Simulation summary

zirconium carbosulfide MAX phase by LDA -> volume per atom 14.8 A^3/atom [expt.: volume = 15.12 Å³/atom (diffraction)]